DFT results

Measurements on unstrained Ir (Fm-3m) find a volume of 14.15 Å³/atom (diffraction). Within PET-MAD-S 1.6 (machine-learned potential), iridium (Ir) (+1.6% [110] uniaxial strain) is found to have an atomic volume of 14.4 Å³ per atom.
Measurements on Nb2O5 (C2/c) find a volume of 11.91 Å³/atom (diffraction). Within r2SCAN, Nb2O5 (Ama2) (remark: doubtful: the cells may differ in a second way, such as a distortion that only some of them made, so their differences needn't come from the stated change) is found to have an atomic volume of 22.8 Å³ per atom.